DFT results

Q: What does PBEsol give for zircon-type BTaO4?
A: The volume is 8.9 Å³ per atom.
As measured, it has a volume of 8.82 Å³/atom (diffraction).

Task: estimate the HSE06@PBE result for the (010) surface of monoclinic BaSnS2 [P2_1/c] (slab thickness = 12.0 Å).
Answer: calculated band gap 2.41 eV
As measured, bulk BaSnS2 (monoclinic, P21/c) has a band gap of 2.4 eV.

Task: estimate the PBE result for monoclinic Ga2NAs [Cm].
Answer: lattice constant a 13.51 Å, lattice constant b 3.631 Å, lattice constant c 12.55 Å and β of the conventional cell 117.7 °

Task: estimate the HSEsol result for hexagonal TiGeO4 [P6_3mc].
Answer: calculated band gap 6.08 eV

Task: estimate the PBE result for a neutral Al-site vacancy (V(Al)) (site 1 of 3) in orthorhombic TiTaAl6 [Cmmm] (32-atom supercell, referenced to the pure elements) (remark: doubtful: it includes the strain energy of another functional's geometry).
Answer: defect formation energy 2.19 eV

Q: What does PBE give for In substituting for Ge in GeSi11 [P3m1] (1 in 4) (remark: doubtful: it includes the strain energy of another functional's geometry)?
A: The substitution energy is 1.25 eV.

Task: estimate the RPBE result for the (11-20) surface of trigonal HgCdSe2 [P3m1] (slab thickness = 6.6 Å) (remark: doubtful: it includes the strain energy of another functional's geometry).
Answer: surface energy 0.11 J/m²

Task: estimate the MACE-MPA-0 (machine-learned potential) result for a neutral Sn-site vacancy (V(Sn)) (site 2 of 2) in orthorhombic CuSn3O4 [Pmm2] (32-atom supercell, referenced to the pure elements) (remark: doubtful: it includes the strain energy of another functional's geometry).
Answer: defect formation energy 2.08 eV

Task: estimate the optB86b-vdW result for an isolated sheet of trigonal Ga2TeSe [P-3m1] (3L).
Answer: hole mass (harmonic mean over directions) 1.278 m_e

Task: estimate the vdW-DF-C09 result for the (0001) surface of hexagonal molybdenum disilicide (slab thickness = 11.0 Å).
Answer: work function 4.22 eV
Experiment gives MoSi2 (I4/mmm) a work function of 4.73 eV.

Q: What does PET-OMat-S (machine-learned potential) give for a Sn-on-Pb substitution (Sn(Pb)) in orthorhombic Rb2PbO3 [Cmc2_1] (1 out of 6)?
A: The substitution energy is -2.18 eV.

Task: estimate the AM05 result for Hf substituting for Nb in NbP [I41md] (1 in 18) (remark: doubtful: it includes the strain energy of another functional's geometry).
Answer: substitution energy -0.14 eV